{"formula": "Mn2CoNiGe2", "sg": "P-6m2", "case": "-1.5% biaxial strain in the (0001) plane", "xc": "PET-OMat-S (machine-learned potential)", "mean atomic volume [A^3/atom]": 12.2}
{"formula": "SmV4P2", "sg": "P42/mnm", "xc": "DFT-PBE", "mean atomic volume [A^3/atom]": 15.3}
{"formula": "Ti2SSe3", "sg": "P3m1", "xc": "GFN1-xTB (tight binding)", "remark": "doubtful: it relaxed to a cell whose proportions differ from the given one's by over 8%", "mean atomic volume [A^3/atom]": 18.7}
{"formula": "WOS", "sg": "Cmmm", "case": "uniaxial [100] strain of +2%", "xc": "DFT-PBEsol", "mean atomic volume [A^3/atom]": 14.3}
{"formula": "Ni3CoO4", "sg": "P2/m", "case": "uniaxial [100] strain of +1.5%", "xc": "rigid-ion Morse (force field)", "mean atomic volume [A^3/atom]": 9.3}
{"formula": "In6Ag3Cu2Co", "sg": "P2/m", "xc": "PET-OMat-S (machine-learned potential)", "mean atomic volume [A^3/atom]": 21.0}
{"formula": "Be2Si", "sg": "Fm-3m", "case": "biaxial ε_∥ = -0.5%, (001) plane", "xc": "DFT (LDA)", "mean atomic volume [A^3/atom]": 11.7}
{"formula": "vacancy-ordered double perovskite SnCs2Cl6", "case": "biaxial ε_∥ = -1.5%, (001) plane", "xc": "DFT-r2SCAN", "mean atomic volume [A^3/atom]": 31.3, "experiment": "unstrained SnCs2Cl6 (Fm-3m): volume = 30.97 Å³/atom (diffraction)"}